Calculated properties

crystal & symmetry & system & lab value & functional & remark & E$_{vac}$ − E$_{CBM}$ [eV] \\
\hline
β-cristobalite SiO2 & I-42d & (110) surface, 12.5 Å film & SiO2 (amorphous): electron affinity 0.9 eV (300 K, approximate) & GGA-PBE & - & 4.48 \\
monoclinic W$_{2}$S$_{3}$Se & Cm & 2D form, 1-layer slab & - & r2SCAN+rVV10 & doubtful & 3.98 \\
rhombohedral CdCl$_{2}$ (cadmium chloride) & R$\bar{3}$m & 2D form, 3L & - & PBE+D3(BJ) & - & 4.27 \\
rhombohedral CdZnS$_{2}$ (cadmium zinc sulfide) & R3m & (11$\bar{2}$0) surface plane, 7.9 Å thick & - & RPBE+D3 & - & 3.81 \\
trigonal TlAlPAs & P3m1 & (11$\bar{2}$0) surface plane, 6.2 Å thick & - & GGA-PBEsol & - & 4.76 \\
monoclinic HfTiO$_{4}$ (hafnium titanium oxide) & Pc & (010) surface plane, 5.3 Å thick & - & GGA-PBEsol & - & 4.21 \\
orthorhombic SnSiO$_{4}$ & Cmmm & (010) surface plane, 6.5 Å thick & - & PBEsol+D3(BJ) & - & 6.04 \\
Ga5NP3As & Imm2 & (100) surface, 3.8 Å film & - & r2SCAN0 & - & 3.60 \\
vacancy-ordered double perovskite Rb2SnCl6 & Fm-3m & (111) surface, 17.5 Å film & - & rSCAN & - & 4.13 \\
orthorhombic AgNO$_{2}$ & Imm2 & 2D form, 2L & - & PBE+D3(BJ) & - & 5.33 \\
hexagonal PbBr$_{2}$ (lead bromide) & P6$_{3}$mc & 2D form, 2L & - & DFT-LDA & - & 4.49 \\
alpha-SnSe & Pnma & sheet, 4 layers & SnSe (orthorhombic (GeS-type, Pnma)): electron affinity 4.03 eV ((100) face, photoemission plus optical absorption) & DFT-LDA & - & 4.07 \\